{"formula": "monoclinic KNaTiO3", "sg": "C2/c", "case": "-3% uniaxial strain along [010]", "xc": "DFT-PBEsol", "maximum first-shell Na–neighbour separation r_max [Å]": 2.324, "average Poisson strain [%]": 0.760}
{"formula": "tetragonal Ba4ScSbTa2O12", "sg": "P4/mmm", "case": "+2% uniaxial strain along [110]", "xc": "DFT-PBEsol", "electronic DOS in a window of about ±0.4 eV centered on the Fermi energy [states/eV per atom]": 0.127, "strain energy [meV per atom]": 4.494, "uniaxial tensile stress (negative in compression) [GPa]": 4.903}
{"formula": "tetragonal K3MgMn2F9", "sg": "P4/mmm", "xc": "DFT-r2SCAN", "total magnetic moment per atom [μB/atom]": 0.00}
{"formula": "tetragonal RbLaVO4", "sg": "P4/nmm", "xc": "PBE+U", "maximum site-projected spin moment [μB]": 1.000}
{"formula": "rhombohedral Nb3Mo3CuAl", "sg": "R3", "case": "+1.2% shear strain between [11-20] and [0001]", "xc": "DFT-PBEsol", "electronic DOS in a window of about ±0.2 eV centered on the Fermi energy [states/eV per atom]": 1.027, "strain energy [meV per atom]": 0.698, "shear component of the stress tensor [GPa]": 1.240}
{"formula": "trigonal ordered CuIn0.5Al0.5O2", "sg": "P-3m1", "xc": "WC", "remark": "doubtful", "orientationally averaged effective hole mass (harmonic average) [m_e]": 3.443}
{"formula": "GeSe", "case": "nanosheet, +2.25% uniaxial strain along a shortest lattice vector, other dimensions held", "xc": "DFT-PBE", "lowest zone-centre optic mode frequency (negative when imaginary) [1/cm]": 71.96}
{"formula": "rhombohedral Sb2Se2Te", "sg": "R-3m", "xc": "rev-vdW-DF2", "formation enthalpy [eV/atom]": -0.20}
{"formula": "trigonal ordered Ta0.5Nb0.5N", "sg": "P3m1", "xc": "PET-OMat-S (machine-learned potential)", "lowest zone-centre optic mode frequency (negative when imaginary) [1/cm]": 76.00}
{"formula": "orthorhombic CdHgZnSe3", "sg": "Imm2", "case": "-1.5% uniaxial strain along [100]", "xc": "DFT-PBEsol", "cell length a [Å]": 4.125, "cell length b [Å]": 4.193, "unit cell dimension c [Å]": 18.17, "ρ_calc [g cm⁻³]": 6.501, "average nearest-neighbor distance ⟨dNN⟩ [Å]": 2.543, "distance from cadmium to the closest atom in its first coordination shell [Å]": 2.614}
{"formula": "2H-InAs", "xc": "SevenNet-0 (machine-learned potential)", "lowest zone-centre optic mode frequency (negative when imaginary) [1/cm]": 43.97}
{"formula": "TiCo2Al", "sg": "P4/mmm", "case": "-4.5% uniaxial strain along [001]", "experiment": "unstrained TiCo2Al (Fm-3m): ordered moment 0.35 μB (for Co)", "xc": "DFT-PBE", "electronic DOS in a window of about ±0.2 eV centered on the Fermi energy [states/eV per atom]": 0.547, "avg. Fermi velocity vF [10⁵ m/s]": 2.948, "DOS spin polarization near EF [%]": 18.78, "maximum site-projected spin moment [μB]": 0.492}
{"formula": "trigonal K9TiFe2F18", "sg": "P-3m1", "xc": "PBE+U", "total magnetic moment per atom [μB/atom]": 0.30}
{"formula": "θ-Al2O3", "sg": "C2/m", "case": "-2% biaxial strain in the (001) plane", "experiment": "unstrained Al2O3 (C2/m): volume 9.37 Å³/atom (diffraction)", "xc": "revPBE+D3(BJ)", "volume [Å3/atom]": 9.0}
{"formula": "beta-GaSe", "sg": "P63/mmc", "case": "+1.12% shear strain between [1-100] and [0001]", "experiment": "unstrained GaSe (hexagonal, P63/mmc): hole mass 0.2 m_e (along c)", "xc": "SCAN", "orientationally averaged effective hole mass (harmonic average) [m_e]": 0.262}
{"formula": "rhombohedral ZnGeN2", "sg": "R3m", "case": "+2% uniaxial strain along [0001]", "xc": "PET-OMAD-S+D3(BJ) (machine-learned potential)", "strain energy [meV per atom]": 3.804, "uniaxial tensile stress (negative in compression) [GPa]": 5.469}
{"formula": "cubic TaSi", "sg": "Fm-3m", "xc": "DFT-r2SCAN", "electronic DOS in a window of about ±0.2 eV centered on the Fermi energy [states/eV per atom]": 0.538, "avg. Fermi velocity vF [10⁵ m/s]": 6.933, "shear modulus (VRH average) [GPa]": 79.72, "VRH Young's modulus [GPa]": 206.6, "C11 [GPa]": 407.7, "C12 [GPa]": 49.50}
{"formula": "NaLi3H4", "sg": "Pmmm", "xc": "SevenNet-0+D3(BJ) (machine-learned potential)", "shear modulus (VRH average) [GPa]": 37.40, "VRH Young's modulus [GPa]": 89.92, "isotropic Poisson ratio (VRH)": 0.202, "isotropic aggregate VP [km s⁻¹]": 9.293, "transverse elastic wave velocity in the polycrystal [km s⁻¹]": 5.678, "elastic Debye temperature θD [K]": 912.5}
{"formula": "CdAs2O6", "sg": "P-31m", "xc": "DFT-PBE", "remark": "doubtful", "orientationally averaged effective hole mass (harmonic average) [m_e]": 2.595}
{"formula": "purple plague (AuAl2)", "sg": "Fm-3m", "case": "+1% uniaxial strain along [111]", "xc": "LAK", "electronic DOS in a window of about ±0.2 eV centered on the Fermi energy [states/eV per atom]": 0.294, "avg. Fermi velocity vF [10⁵ m/s]": 11.26, "strain energy [meV per atom]": 0.847, "uniaxial tensile stress (negative in compression) [GPa]": 1.494}
{"formula": "orthorhombic NiAuSn8", "sg": "C222", "xc": "DFT-PBE", "electronic DOS in a window of about ±0.2 eV centered on the Fermi energy [states/eV per atom]": 0.378}
{"formula": "cubic In2Hf2O7", "sg": "Fd-3m", "case": "at 6 GPa", "xc": "DFT-PBEsol", "volume [Å3/atom]": 12.0}
{"formula": "Ir2Au2Ga3Si3", "sg": "Pm", "case": "on the lattice of Ir2Au2Ga3Al3", "xc": "DFT (LDA)", "computed Eg [eV]": 0.00}
{"formula": "orthorhombic ordered W0.5Mo0.5O3", "sg": "Imma", "case": "+5.4% shear strain between [010] and [001]", "xc": "DFT-PBEsol", "strain energy [meV per atom]": 6.791, "shear component of the stress tensor [GPa]": 2.914}